* ScSbSe2Te, ultrathin sheet, +1% biaxial strain in its plane: DFT-LDA (remark: doubtful) ionization potential 4.94 eV
* monoclinic hafnium(IV) selenide (space group No. 14), +2% biaxial strain in the (100) plane: DFT (PBE) lattice constant a 6.345 Å, lattice constant b 6.828 Å, lattice constant c 6.830 Å, density 7.646 g/cm³, mean distance to the nearest neighbour 2.693 Å, shortest distance from Hf to its first shell of neighbours 2.646 Å [measured: unstrained HfSe2 (P-3m1): density = 7.46 g/cm³]
* tetragonal ordered Si0.5Ge0.5 (space group No. 119): DFT (PBEsol) volume 16.6 Å³/atom
* YScInN3 (space group I4mm), +2% biaxial strain in the (100) plane, other dimensions held: r2SCAN meta-GGA hole mass (harmonic mean over directions) 0.397 m_e, energy relative to the unstrained cell 13.45 meV/atom, mean in-plane stress, positive in tension 7.869 GPa
* 1T-stannic selenide, at 3 GPa: rev-vdW-DF2 volume 24.3 Å³/atom [measured: SnSe2 (P-3m1) at ambient pressure: volume = 25.64 Å³/atom (diffraction)]
* orthorhombic lead zirconate titanate 50/50 (space group No. 44): HSE03 (remark: doubtful: the cell's symmetry or starting geometry may have kept it from a lower structure) computed smallest direct gap 3.958 eV
* fcc cobalt metal: DFT (PBEsol) volume 10.5 Å³/atom [measured: volume = 11.13 Å³/atom (diffraction)]
* orthorhombic cupric telluride: rVV10 (remark: doubtful: it includes the strain energy of another functional's geometry) formation energy 0.01 eV/atom [measured: formation enthalpy = -23.6 kJ/mol (powder, 298 K, emf)]
* W4S5Se3 (space group Cm), +1% uniaxial strain along [001], other dimensions held: PBE+D3(BJ) mean distance to the nearest neighbour 2.442 Å, shortest distance from W to its first shell of neighbours 2.405 Å, longest distance from W to its first shell of neighbours 2.537 Å
* Ba2ZrPbO6 (space group P4/mmm): TPSS computed smallest direct gap 1.013 eV
* monoclinic RuNiSi2 (space group No. 4), +2% uniaxial strain along [010], other dimensions held: DFT (PBEsol) energy relative to the unstrained cell 4.674 meV/atom, uniaxial stress, positive in tension 6.296 GPa
* HfTaSe4, sheet, +1% uniaxial strain in its plane, at right angles to a shortest lattice vector: DFT (PBE) density of states within about 0.2 eV of the Fermi level 0.373 states/eV per atom, energy relative to the unstrained cell 0.847 meV/atom, uniaxial stress, positive in tension 0.720 N/m
* epsilon-iron monosilicide, -3% uniaxial strain along [111]: DFT (PBEsol) energy relative to the unstrained cell 12.88 meV/atom, uniaxial stress, positive in tension -12.95 GPa
* cubic ordered Sn0.25Si0.75C (space group No. 215), +0.5% biaxial strain in the (111) plane: mBJ+SOC electron effective mass 0.46 m_e
* monoclinic HgCoAs2O7 (space group No. 15): PBE+U magnetic moment 0.00 μB/atom
* trigonal Ga6NP2As3 (space group No. 156): GFN1-xTB (tight binding) volume 21.6 Å³/atom